Simulation summary

| formula | space group | case | functional | remark | result | experimental value |
|---|---|---|---|---|---|---|
| HfTaC2 | R-3m | - | r²SCAN | - | root-mean-square Fermi velocity 7.82 10⁵ m/s; plasma frequency along a 5.13 eV; plasma frequency along b 5.13 eV; plasma frequency along c 5.06 eV | - |
| ScSe | P63/mmc | - | r²SCAN | - | bulk modulus 87 GPa | - |
| potassium lithium niobium selenide (K2LiNbSe4) | Fddd | - | r2SCAN+rVV10 with independent particles and HSE06's gap | - | spread of the onset of absorption between polarisations 0.24 eV; electronic permittivity by independent particles 5.04; limiting solar efficiency of a film 500 nm thick 8.4 %; absorption coefficient at 589 nm 0.00 per μm | - |
| LiLu4Ge4 | Pnma | (021) surface | r²SCAN | - | work function 3.59 eV | - |
| CuCoMn4S8 | F-43m | - | Boltzmann equation in r2SCAN | without scattering by electrons or spins; metallic, and in good metals electrons carry most of the heat; the lattice part leaves out scattering by electrons, so may be too high | ratio of the best direction's lattice thermal conductivity to the worst's at 300 K by the Boltzmann equation in r2SCAN 1.00; lattice thermal conductivity in its worst direction at 300 K by the Boltzmann equation in r2SCAN 9.13 W/(m K); mean lattice thermal conductivity in r2SCAN at 300 K 9.1 W/(m K) | - |
| sodium copper oxide (NaCu3O2) | Ibam | - | r2SCAN+U | - | density 5.33 g/cm³; energy above competing phases 29 meV/atom | - |
| layered perovskite Sr2RuO4 | - | - | revTPSS | - | volume 13.6 Å³/atom | volume = 13.56 Å³/atom (diffraction) |
| A15 V3Si | Pm-3n | - | GGA-PBEsol | - | volume 12.6 Å³/atom | volume = 13.30 Å³/atom (diffraction) |